Simulation summary

r2SCAN meta-GGA run on Ca3GaN (#221) finished: shear modulus = 40.4 GPa, Young's modulus = 97.3 GPa, Poisson ratio = 0.20, density = 2.96 g/cm³, hydrostatic bulk modulus = 54.8 GPa, universal anisotropy index = 0.03
r2SCAN meta-GGA run on Y2Si2O7 (#11) finished: shear modulus = 63.1 GPa, Young's modulus = 160 GPa, Poisson ratio = 0.27, density = 4.06 g/cm³, hydrostatic bulk modulus = 114 GPa, universal anisotropy index = 0.76 [measured: Y2Si2O7 (C2/m): shear modulus 65 GPa, Poisson's ratio 0.32; Y2Si2O7 (beta (type C), C2/m): Young's modulus 188 GPa (ceramic, 300 K, nanoindentation); Y2Si2O7 (β, C2/m): density 4.02 g/cm³ (theoretical (X-ray) density); Y2Si2O7 (γ, P21/c): bulk modulus 112 GPa (ceramic)]